{"compound": "BaNi2Ti2O7", "space_group": "I4/mmm", "method": "r2SCAN meta-GGA", "remark": "not the ground state", "volume [Å³ per atom]": 11.1}
{"compound": "tetragonal VFePt2", "space_group": "P4/mmm", "method": "PET-OMat-S (machine-learned potential)", "volume [Å³ per atom]": 14.0}
{"compound": "tetragonal Sr2AlSbO6", "space_group": "I4/m", "method": "SCAN0", "volume [Å³ per atom]": 11.5}
{"compound": "triclinic HfSnSe4", "space_group": "P-1", "method": "vdW-DF2", "volume [Å³ per atom]": 29.3}
{"compound": "orthorhombic NiSn", "space_group": "Cmcm", "method": "r2SCAN meta-GGA", "volume [Å³ per atom]": 16.2, "experiment": "NiSn (P63/mmc): volume = 18.18 Å³/atom (diffraction)"}
{"compound": "cubic Sr8RuIr3", "space_group": "Pm-3m", "system": "ε_[111] = +1%, uniaxial", "method": "HSE06 hybrid DFT", "volume [Å³ per atom]": 31.7}
{"compound": "Ba2PbSrO4", "space_group": "P4/mmm", "method": "r²SCAN+rVV10", "volume [Å³ per atom]": 19.1}
{"compound": "rhombohedral Sc2Te2S", "space_group": "R-3m", "method": "r²SCAN+D3(BJ)", "volume [Å³ per atom]": 25.9}
{"compound": "cubic BNbO4", "space_group": "F-43m", "method": "MS2", "volume [Å³ per atom]": 18.1, "experiment": "BNbO4 (I41/amd): volume = 8.81 Å³/atom (diffraction)"}
{"compound": "tetragonal FeCoNi2", "space_group": "P4/mmm", "system": "-1% equibiaxial strain in (001)", "method": "HSE06 hybrid DFT", "volume [Å³ per atom]": 11.2}
{"compound": "rhombohedral CdGaSbTe", "space_group": "R3m", "method": "r2SCAN meta-GGA", "volume [Å³ per atom]": 31.9}
{"compound": "orthorhombic PdRhCo3", "space_group": "Cmmm", "method": "PET-OMat-S (machine-learned potential)", "volume [Å³ per atom]": 12.5}
{"compound": "HfMo2N", "space_group": "Cmmm", "method": "HSE06 hybrid DFT", "volume [Å³ per atom]": 14.4}
{"compound": "ScPt2Sn", "space_group": "P4/mmm", "method": "PET-OMat-S (machine-learned potential)", "volume [Å³ per atom]": 18.3, "experiment": "ScPt2Sn (Fm-3m): volume = 17.28 Å³/atom (diffraction)"}
{"compound": "cubic Ba2ScFeO6", "space_group": "Fm-3m", "method": "HSE06 hybrid DFT", "remark": "not the ground state", "volume [Å³ per atom]": 12.7}
{"compound": "trigonal BaRhAsO6", "space_group": "P312", "method": "r2SCAN meta-GGA", "volume [Å³ per atom]": 14.3}
{"compound": "Ni2B", "space_group": "I4/mcm", "system": "at 6 GPa", "method": "GGA-PBEsol", "volume [Å³ per atom]": 8.3, "experiment": "Ni2B (I4/mcm) at ambient pressure: volume = 8.82 Å³/atom (diffraction)"}
{"compound": "orthorhombic Si2Te", "space_group": "Cmcm", "method": "rVV10", "volume [Å³ per atom]": 26.4}
{"compound": "MgCd3S4", "space_group": "P-4m2", "method": "GGA-PBEsol", "volume [Å³ per atom]": 24.2}
{"compound": "Zr6Cr3CuIr2", "space_group": "Cmmm", "method": "r²SCAN+rVV10", "volume [Å³ per atom]": 17.4}
{"compound": "orthorhombic Ta3W4Ru", "space_group": "Pmm2", "method": "r2SCAN meta-GGA", "volume [Å³ per atom]": 16.6}
{"compound": "Co4Ni5", "space_group": "I4/mmm", "method": "HSE06 hybrid DFT", "volume [Å³ per atom]": 11.5}
{"compound": "rhombohedral AlB", "space_group": "R3m", "method": "GGA-PBEsol", "volume [Å³ per atom]": 11.1}
{"compound": "V4AlMo3", "space_group": "Fmmm", "method": "SevenNet-0 (machine-learned potential)", "volume [Å³ per atom]": 14.7}
{"compound": "triclinic AuBr3", "space_group": "P-1", "system": "pressure: 1.5 GPa", "method": "r²SCAN+D3(BJ)", "volume [Å³ per atom]": 28.1, "experiment": "AuBr3 (P21/c) at ambient pressure: volume = 30.66 Å³/atom (diffraction)"}
{"compound": "hexagonal Mg6PtIn2", "space_group": "P-62m", "method": "MACE-MPA-0 (machine-learned potential)", "volume [Å³ per atom]": 21.8}
{"compound": "orthorhombic SrYAl2Ga2", "space_group": "Imm2", "method": "HSE06 hybrid DFT", "volume [Å³ per atom]": 21.3}
{"compound": "tetragonal YAg2Zn2", "space_group": "I4/mmm", "method": "SevenNet-l3i5 (machine-learned potential)", "volume [Å³ per atom]": 19.9}
{"compound": "tetragonal CsKHgO2", "space_group": "I4mm", "method": "LAK", "volume [Å³ per atom]": 25.9}
{"compound": "monoclinic Zn4Hg2Se4TeS", "space_group": "Cm", "method": "GGA-PBEsol", "volume [Å³ per atom]": 24.7}
{"compound": "triclinic I8BrCl3", "space_group": "P1", "method": "HSE06+D3(BJ)", "volume [Å³ per atom]": 38.3}
{"compound": "rhombohedral Zn2RuGa3", "space_group": "R-3m", "method": "GGA-PBEsol", "volume [Å³ per atom]": 15.4}